Simulation summary

| Compound | Symmetry | measured | Functional | Atomic volume [Å^3/atom] |
|---|---|---|---|---|
| copper tantalum selenide | No. 121 | - | r²SCAN+rVV10 | 21 |
| Sc7As3Te6 | C2/m | - | r²SCAN+rVV10 | 26 |
| MnFe$_5$Al$_6$ intermetallic | No. 65 | - | r2SCAN | 13 |
| SrSn$_3$S$_4$ (strontium tin sulfide) | No. 6 | - | HSEsol | 24 |
| GeSeS | No. 24 | - | HSE06 | 27 |
| Li3HoP2 | P-3m1 | - | r²SCAN+rVV10 | 16 |
| LuZnGaO$_4$ (lutetium zinc gallium oxide) | No. 11 | - | r2SCAN | 12 |
| NaBa$_2$O (sodium barium oxide) | No. 67 | - | r2SCAN | 45 |
| CaMgZnP2 | P3m1 | - | r²SCAN+rVV10 | 20 |
| KSnSb (potassium tin antimonide) | No. 186 | volume 35.89 Å³/atom (diffraction) | HSE06+D3 | 34 |
| ZnInAsSe | Pmn21 | - | r2SCAN | 26 |
| Ca2RhIrO6 | C2/m | - | r2SCAN | 11 |
| BiGa$_2$S$_4$ (bismuth gallium sulfide) | No. 126 | - | HSE06+D3 | 23 |
| AgAlTe2 | I-42d | volume 29.31 Å³/atom (diffraction) | r2SCAN | 31 |
| Mn$_2$V$_3$O$_8$ (manganese vanadium oxide) | No. 159 | - | r²SCAN+U | 11 |
| WOI$_2$Br | No. 136 | - | HSE06 | 32 |
| Sn2SeS | Pmn21 | - | r²SCAN+rVV10 | 26 |
| KLi$_2$As (potassium lithium arsenide) | No. 59 | - | r²SCAN+rVV10 | 23 |
| Hf2Zr2O | P4/mmm | - | r2SCAN | 18 |
| NdIrGe (neodymium iridium germanide) | No. 62 | - | r2SCAN | 20 |
| TiV$_2$C (titanium vanadium carbide) | No. 65 | - | r2SCAN | 12 |
| zircon-type holmium orthoarsenate | - | - | r2SCAN | 13 |
| LaYMg6 | R-3m | - | r2SCAN | 25 |
| NaSi$_2$N$_3$ | No. 36 | volume 10.59 Å³/atom (293 K, diffraction) | r2SCAN | 11 |